We ran BLYP on the barium yttrium fluoride BaYF$_5$ in P4/mmm, No. 123 ((001)-plane biaxial strain: -1.5%) and found that its computed band gap is 6.5 eV. We ran DD-RSH-CAM on Rb2PbCd2Se4 in C2/m (+1% uniaxial strain along [010]) and found that its computed direct band gap is 2.949 eV. When Ni$_3$Cu$_2$Pt intermetallic in C2/m, No. 12 is calculated with SevenNet-0 (machine-learned potential), the mean atomic volume is 12 Å3/atom. When the magnesium cadmium zinc telluride Mg$_2$CdZnTe$_4$ in Pmm2, No. 25 is calculated with r2SCAN+D3(BJ)-ATM, the computed band gap is 2.1 eV. When the rubidium sodium arsenide RbNa$_2$As in Fm-3m, No. 225 is calculated with HSE, the computed band gap is 1.1 eV. We ran optB88-vdW on Ge$_4$Si in R3m, No. 160 and found that its E$_{form}$ is 0.0 eV atom⁻¹. When Co$_3$Ni$_2$ intermetallic in C2/m, No. 12 is calculated with PET-OMat-S (machine-learned potential), the bulk modulus is 174 GPa. We ran GGA-PBEsol on CsSrTlCl6 in P312 and found that its minimum optical phonon frequency ω$_{min}$ at the Γ point (imaginary modes negative) is 15.83 cm^-1, its average high-frequency dielectric constant is 2.717, its zero-frequency electronic refractive index (directional average) is 1.648 and its n$_e$ − n$_o$ is -0.084. When γ′-TiNi$_3$ is calculated with AM05, the mean atomic volume is 11 Å3/atom. Experiment gives TiNi3 (P63/mmc) a volume of 11.67 Å³/atom (diffraction). We ran HSE on CdAl$_2$SeTe$_3$ in P1, No. 1 (same cell size and shape as ZnAl$_2$SeTe$_3$) and found that its computed band gap is 2.7 eV. We ran PET-OMat-S (machine-learned potential) on TaIr intermetallic in Pnma, No. 62 and found that its bulk modulus is 246 GPa. When the titanium tungsten niobium silicide TiW$_2$NbSi$_4$ in Pmm2, No. 25 is calculated with HSE, the computed band gap is 0.0 eV. We ran MS-B86bl on RhIr2Mg3 in P4/mmm and found that its mean atomic volume is 15 Å3/atom. When CaGa2B2O7 in R32 (at 2 GPa) is calculated with TPSS, the computed band gap is 4.2 eV. We ran SevenNet-l3i5 (machine-learned potential) on PtRhCu$_{10}$ intermetallic in C2/m, No. 12 and found that its Hill shear modulus is 45.01 GPa, its polycrystalline Young's modulus (Hill) is 123.7 GPa, its maximum zone-centre phonon frequency ω$_{max}$ of the modelled cell is 250.6 cm^-1, its mixing enthalpy with respect to Cmmm RhCu$_5$ and Cmmm PtCu$_5$ is 1.345 meV atom⁻¹, its polycrystalline Poisson's ratio ν (Hill average) is 0.374 and its polycrystalline longitudinal elastic wave velocity v$_l$ is 4.641 km/s. When TaNbGe in I4mm is calculated with GGA-PBEsol, the mean atomic volume is 17 Å3/atom. We ran DFT-LDA on γ′-Co$_4$N ((001) biaxial strain, ε$_∥$ = +2.4%, ε$_⊥$ = 0) and found that its D(E) averaged from about 0.2 eV below to about 0.2 eV above E$_F$ is 1.467 states/eV per atom, its spin polarisation near the Fermi level is -77.86 % and its maximum site-projected spin moment is 1.870 Bohr magnetons. When Co4N (Pm-3m) is measured, the ordered moment is 1.75 μB (film, for Co, 17 K, polarised neutron reflectivity at 0.5 T). We ran r²SCAN on Cd$_3$Hg$_2$SeTe$_4$ in R3m, No. 160 and found that its mean atomic volume is 34 Å3/atom. When Pt in Fm-3m (+2.25% biaxial strain in the (111) plane) is calculated with PET-OMAD-S (machine-learned potential), the strain energy per atom is 10.96 meV atom⁻¹ and the mean in-plane stress σ$_∥$ (positive = tensile) is 5.210 GPa. When TaNbO$_2$I$_6$ in Cm, No. 8 is calculated with MACE-MPA-0+D3(BJ) (machine-learned potential) (remark: doubtful: the cell and its end members may not have kept one structure), the mixing enthalpy with respect to C2/m NbOI$_3$ and C2/m TaOI$_3$ is -2.532 meV atom⁻¹. When the indium hydride InH$_3$ in Immm, No. 71 is calculated with LAK (remark: doubtful: it includes the strain energy of another functional's geometry), the E$_{form}$ is 0.3 eV atom⁻¹. We ran r2SCAN+SOC on the barium platinum gold germanide BaPtAuGe$_2$ in I-4m2, No. 119 and found that its D(E) averaged from about 0.2 eV below to about 0.2 eV above E$_F$ is 0.523 states/eV per atom. We ran evGW@r2SCAN on GaIn4P2As3 in Imm2 and found that its computed band gap is 0.9 eV. When the potassium thallium tantalum selenide K$_2$TlTaSe$_4$ in I-42m, No. 121 is calculated with rev-vdW-DF2, the effective mass of electrons is 1.02 m0.